* AgY2Cd [No. 123], under biaxial strain of +2.4% in the (001) plane, other dimensions fixed: r2SCAN (remark: without LO-TO splitting) ω_max(Γ) 138 cm^-1
* NaScO2 [P63/mmc]: PBEsol (remark: without LO-TO splitting) ω_max(Γ) 613 cm^-1
* InRhIrTi [No. 119], +0.5% biaxial strain parallel to (001): PET-OMAD-S (machine-learned potential) (remark: without LO-TO splitting) ω_max(Γ) 232 cm^-1
* beta-AuSe: r²SCAN+D3(BJ) (remark: without LO-TO splitting) ω_max(Γ) 228 cm^-1
* ZnYAsS [No. 166], using the YZnPS cell parameters: rVV10 (remark: without LO-TO splitting) ω_max(Γ) 286 cm^-1
* BaSnS2 [P21/m]: PBEsol (remark: without LO-TO splitting) ω_max(Γ) 235 cm^-1
* GeC [No. 187], -3% biaxial strain parallel to (0001): GFN1-xTB (tight binding) (remark: without LO-TO splitting) ω_max(Γ) 932 cm^-1
* hexagonal CdTe, strained +3% in shear between [11-20] and [1-100]: HSE06 (remark: without LO-TO splitting) ω_max(Γ) 142 cm^-1; vs expt.: unstrained CdTe (F-43m): highest zone-centre phonon 141 cm⁻¹ (Raman scattering)
* CdSrBaBr6 [No. 44]: HSE06 (remark: without LO-TO splitting) ω_max(Γ) 148 cm^-1
* Pt8CuCo [No. 65]: r2SCAN (remark: without LO-TO splitting) ω_max(Γ) 228 cm^-1
* AuCaLa3 [No. 221]: MACE-MPA-0 (machine-learned potential) (remark: without LO-TO splitting) ω_max(Γ) 127 cm^-1
* BeHgZn2S4 [R3m]: PBEsol (remark: without LO-TO splitting) ω_max(Γ) 599 cm^-1
* Ba2CaSeO6 [Fm-3m]: r2SCAN (remark: without LO-TO splitting) ω_max(Γ) 721 cm^-1
* CdSnGeZnO4 [Pm]: r2SCAN (remark: without LO-TO splitting) ω_max(Γ) 617 cm^-1
* Na3HF2 [No. 164]: HSE06 (remark: without LO-TO splitting) ω_max(Γ) 897 cm^-1
* RhPt2Sn [P4/mmm], +2.4% uniaxial strain along [110]: PET-OMat-S (machine-learned potential) (remark: without LO-TO splitting) ω_max(Γ) 182 cm^-1